r2SCAN+D4 run on ZrNbI₄Br [P-1, No. 2] finished: atomic volume = 33.4 Å3/atom
r²SCAN run on silver monobromide [P6₃/mmc, No. 194] finished: atomic volume = 24.4 Å3/atom; vs experiment: AgBr (Fm-3m): volume = 24.07 Å³/atom (diffraction)
GGA-PBE run on SrCN3H3 [P63/m] finished: atomic volume = 11.7 Å3/atom
GGA-PBE run on Ti₅P₃ [P6₃/mcm, No. 193] finished: atomic volume = 14.5 Å3/atom